Simulation summary

HSE run on BaHSI (P63mc, no. 186), V_{S}[0], calculated in a cell of 32 atoms finished: calculated largest gap near E_F = 4.475 eV, calculated HOMO-LUMO gap = 4.475 eV
EV93 run on Ge8SSe3Te4 (Pm, no. 6), V_{Ge}[0] (site 4 of 8), calculated in a cell of 32 atoms finished: calculated largest gap near E_F = 0.584 eV, calculated HOMO-LUMO gap = 0.000 eV
DD-r2SCANH run on Cu2WO4 (P-1, no. 2) finished: calculated largest gap near E_F = 2.427 eV, calculated HOMO-LUMO gap = 2.427 eV; vs experiment: Cu2WO4 (P1): band gap = 1.97 eV (powder, diffuse reflectance)
MS-B86bl run on Zn3S2Se (I-4m2) finished: calculated largest gap near E_F = 2.151 eV, calculated HOMO-LUMO gap = 2.151 eV
DSH run on pyrite-type GeN2 (Pa-3, no. 205), P_{N}, 1 of 16 replaced finished: calculated largest gap near E_F = 3.045 eV, calculated HOMO-LUMO gap = 3.045 eV
PBE0 run on GaS (R-3m), Mo substituting for S, 1 in 14 (remark: doubtful: the run may have ended in a false, metastable or unconverged electronic or spin state) finished: calculated largest gap near E_F = 1.469 eV, calculated HOMO-LUMO gap = 0.000 eV; vs experiment: GaS (3-layer polytype, R-3m): band gap = 2.55 eV (film, room-temperature photoluminescence)
HSE run on Al6PAs5 (C2), neutral Al vacancy (site 1 of 3), 48-atom cell finished: calculated largest gap near E_F = 0.994 eV, calculated HOMO-LUMO gap = 0.702 eV, net spin magnetic moment per cell = 3 Bohr magnetons, max. atomic spin moment m_s = 0.400 Bohr magnetons
LDA run on Mg3MoO6 (R3), neutral Mg vacancy (site 3 of 3), 70-atom cell finished: calculated largest gap near E_F = 2.418 eV, calculated HOMO-LUMO gap = 0.020 eV
r²SCAN run on Li2CrCl4 (C2/c), neutral Cr interstitial, 28-atom cell (remark: not the ground state) finished: calculated largest gap near E_F = 1.012 eV, calculated HOMO-LUMO gap = 0.000 eV
N12-SX run on La6OsI10 (P-1, no. 2) finished: calculated largest gap near E_F = 1.442 eV, calculated HOMO-LUMO gap = 0.870 eV
HSE run on Ba2GaNbO6 (P4/mmm) finished: calculated largest gap near E_F = 1.937 eV, calculated HOMO-LUMO gap = 1.937 eV
DD-RSH-CAM run on CsNa2H3 (Immm), Ca substituting for Na, 1 in 18 finished: calculated largest gap near E_F = 3.884 eV, calculated HOMO-LUMO gap = 1.066 eV, net spin magnetic moment per cell = 1 Bohr magnetons, max. atomic spin moment m_s = 0.062 Bohr magnetons